DFT results

CsNiCl3 (P63/mmc) by HSE06 => maximum local spin moment 1.687 μB [lab value: ordered moment = 0.9 μB (for Ni, neutron diffraction)]
MnPS3, sheet by BLYP (remark: not the ground state) => maximum local spin moment 4.003 μB
MnPtS4 (P2/m), sheet, 2 layers thick by LDA => maximum local spin moment 2.775 μB
Ge5Si (Cm), neutral Ge vacancy (next to 2 Ge and 2 Si), calculated in a cell of 30 atoms by LDA => maximum local spin moment 0.002 μB
FePS3 (C2/m), sheet, 2 layers thick by rev-vdW-DF2 => maximum local spin moment 3.122 μB
Fe5Rh4Co (P4/m) by PW91 => maximum local spin moment 3.082 μB
TiVO4 (Cm) by r2SCAN => maximum local spin moment 1.027 μB
InAlN2 (R3m), Pb incorporated on the Al sublattice, sublattice concentration 1/7 by PBEsol => maximum local spin moment 0.145 μB